First-principles data

monoclinic Fe3PdTe8 (C2/m, No. 12) by MACE-MPA-0 (machine-learned potential) (remark: without LO-TO splitting) => ω_max(Γ) 186 cm-1
monoclinic C3H3IN2O3 (P21/m, No. 11), external pressure of 4.5 GPa by r2SCANh => theoretical lowest direct bandgap 3.127 eV
orthorhombic Cs2PdTe2 (Immm, No. 71) by DFT (r2SCAN) (remark: doubtful: it includes the strain energy of another functional's geometry) => E_f -0.97 eV per atom
orthorhombic VCr2InB4 (Pmmm, No. 47) by hybrid DFT (HSE06) => elastic-constant Debye temperature TD 643.0 K
tetragonal Sr2Ca2AsBiO (I4mm, No. 107), biaxial ε∥ = +3%, (110) plane by HSE06+BSE => median optical transition energy 3.385 eV
orthorhombic Zr3Bi2Sn (Cmcm, No. 63) by r2SCAN+SOC (remark: doubtful: it includes the strain energy of another functional's geometry) => E_f -0.42 eV per atom
Li2CdGeSe2Te2 (Fmm2) by DFT-PBEsol => cell volume per atom 27.1 Å3/atom
alpha-magnesium pyrovanadate (P21/c, No. 14), ε_[010] = -3%, uniaxial by DFT (LDA) => cell volume per atom 11.2 Å3/atom; vs experimental value: unstrained Mg2V2O7 (P21/c): volume = 11.74 Å³/atom (diffraction)
tetragonal Fe2PtPdNi2 (P4/mmm, No. 123) by PET-OMat-S (machine-learned potential) (remark: without LO-TO splitting) => ω_max(Γ) 255 cm-1
orthorhombic TaVMo (Imma, No. 74), +1.2% shear, axes [010] and [001] by DFT (r2SCAN) => theoretical bandgap energy 0.00 eV
tetragonal LaFeGa5 (P4/mmm, No. 123) by PBEsol+SOC (remark: not the ground state; doubtful) => density of states within about 0.2 eV of the Fermi energy 0.487 states/eV per atom
hexagonal CdAg3 (P63/mmc, No. 194), biaxial ε∥ = +0.75%, (0001) plane by hybrid DFT (HSE06) => theoretical bandgap energy 0.00 eV
tetragonal MgPt4PdSb (P4/mmm, No. 123) by DFT (r2SCAN) => E_f -0.54 eV per atom
tetragonal BaSrAu2S2F2 (P4mm, No. 99) by vdW-DF2 (remark: without LO-TO splitting) => ω_max(Γ) 282 cm-1
monoclinic C8H10 (P21/c, No. 14), external pressure of 1 GPa by HSE06+D3 => conduction-band effective mass 1.84 m₀
rhombohedral V4IrNi3 (R-3m, No. 166) by MACE-MPA-0 (machine-learned potential) => E_f -0.12 eV per atom
cubic Hf4Ag3AuCu16 (P-43m, No. 215), external pressure of 1.5 GPa by DFT (r2SCAN) => theoretical bandgap energy 0.00 eV
Sc5IrIn4 (P4/mmm) by DFT (r2SCAN) => cell parameter a 3.212 Å, cell length c 20.60 Å, crystallographic density Dx 6.848 g cm⁻³, nearest-neighbor distance averaged over all atoms 3.020 Å
Y6Cu4AgAu (I4/mmm) by DFT-PBEsol => theoretical bandgap energy 0.00 eV
CuAu-ordered copper indium sulfide by WC => elastic stiffness coefficient c44 34.95 GPa, Poisson's ratio (Voigt–Reuss–Hill average) 0.349, polycrystalline longitudinal elastic wave velocity vl 4.799 km/s, transverse wave speed cT in a polycrystalline solid 2.310 km/s, elastic-constant Debye temperature TD 280.9 K; vs experimental value: CuInS2 (chalcopyrite, I-42d): Debye temperature = 264 K
cubic perovskite sodium niobate, external pressure of 8 GPa by hybrid DFT (HSE06) => cell volume per atom 11.7 Å3/atom; vs experimental value: NaNbO3 (Pm-3m) at ambient pressure: volume = 12.24 Å³/atom (diffraction)
rhombohedral ordered In0.5Ga0.5N (R3m, No. 160), +1.2% shear, axes [11-20] and [1-100] by HSE06@PBE => theoretical bandgap energy 1.12 eV; vs experimental value: In0.5Ga0.5N (alloy, wurtzite, P63mc): band gap = 1.75 eV (film, 295 K, optical absorption)
2H delafossite silver aluminate by TPSS => threshold energy for strong absorption (10 per micrometer) 2.990 eV, R(589 nm) 20.68 %, n at 589 nm 2.668, imaginary part of the refractive index at 589 nm 0.000, n at 193 nm 0.907, imaginary part of the refractive index at 193 nm 0.839
BaYAlO4 (I4mm), on the lattice of BaLaAlO4 by SCAN+rVV10 => theoretical bandgap energy 3.80 eV